Simulation summary

lanthanum gold germanide La2AuGe, (110) thin film, ≈10-Å-thick layer with the outermost La substituted by Y, indices in the ordered crystal's lattice basis / HSE06 / computed bandgap 0.00 eV
Be2P4SiSn (I-4, #82), (100)-oriented surface, film 7.8 angstroms in thickness / SCAN+rVV10 / computed bandgap 0.00 eV
MgScZr, (100) film, about 8 Å thick, with Li for the outermost Mg / LDA / computed bandgap 0.00 eV
Au3InSb2 (I4/mmm), (100) surface, 5.9 Å film / HSE06 / computed bandgap 0.00 eV
hafnium iron phosphide HfFeP (Pnma, #62), (100)-oriented surface, film 15.5 angstroms in thickness / HSE06 / computed bandgap 0.00 eV
lanthanum zinc silicide LaZnSi (P6_3/mmc, #194), (11-20)-oriented surface, film 6.3 angstroms in thickness / HSE12s / computed bandgap 0.00 eV
Al4As2InSb3 (Cm, #8) / PBEsol / computed bandgap 0.79 eV
TiIrGe (P-6m2), (11-20) surface, 10.6 Å film / PBEsol / computed bandgap 0.00 eV; vs observed: bulk TiIrGe (Pnma): band gap 0 eV (a metal, no gap)
Co4ZnGa3 (P4/mmm), (110) surface, 10.0 Å film / PBEsol / computed bandgap 0.00 eV
hafnium ruthenium silicide Hf2RuSi2 (P4/mbm, #127), (100)-oriented surface, film 18.8 angstroms in thickness / r²SCAN+SOC / computed bandgap 0.00 eV
Nb8Ni intermetallic (I4/mmm, #139), (110)-oriented surface, film 13.5 angstroms in thickness / PBEsol / computed bandgap 0.00 eV
As2In5N2Sb (Cm, #8) / PBEsol / computed bandgap 0.00 eV
cesium yttrium thallium selenide CsY2TlSe4 (P-6m2, #187) / HSE06 / computed bandgap 2.34 eV
Mg2NiAg intermetallic (P4/mmm, #123), (110)-oriented surface, film 10.8 angstroms in thickness / LDA / computed bandgap 0.00 eV
yttrium iron iridium silicide YFeIrSi2 (I-4m2, #119), (100)-oriented surface, film 6.0 angstroms in thickness / HSE06 / computed bandgap 0.00 eV
Ti2FePtSb2 (I-42d), (110) surface, 8.5 Å film / HISS / computed bandgap 0.94 eV